Crystal	Space group	Case	Method	Remark	Calculated band gap [eV]	measured
rhombohedral Sc₂GeI₂	R3̄m	-	HSE06+D3(BJ)	-	0.4	-
cubic Nb	Im3̄m	-	r2SCAN+rVV10	-	0.0	band gap 0 eV (a metal, no gap)
orthorhombic CClN	Pmmn	pressurized to 1.5 GPa	TASK	-	6.9	-
tetragonal NbCu₃Se₄	I4̄2m	-	DFT-HSE06	-	1.0	NbCu3Se4 (P-43m): band gap 2.14 eV (powder, optical absorption)
Hf2S2SeTe	Pm	Pm order with 60% unlike pairs	DFT (LDA)	doubtful: a label or description may not fit the structure that was computed	0.0	-
tetragonal NiTi₂	I4/mcm	-	DFT-HSE06	-	0.0	-
CS2	Cmce	-	rVV10	-	2.7	-
trigonal Sn₄VSe₁₀	P3̄m1	-	HSEsol	-	0.0	-
Y2MnZn4Ga3	P-4m2	-	DFT-r2SCAN	-	0.0	-
rhombohedral AlCu₄Ag₂	R3m	-	DFT-HSE06	-	0.0	-
trigonal SnMgF₆	P3̄1c	-	DFT-HSE06	-	7.6	-
SiGe7	P-4m2	at 6 GPa	DFT-HSE06	-	0.8	-
orthorhombic NiVSi	Pnma	-2% (010) biaxial strain	BLYP	-	0.0	-
rhombohedral Cr₄V₉	R3̄m	-	DFT-HSE06	-	0.0	-
cubic SnCoRu₂	F4̄3m	in the Fe₂CoSn lattice	DFT-r2SCAN	-	0.0	-
triclinic C₁₈H₁₄O₂S₂	P1̄	-	HSE06+D3(BJ)	-	1.4	-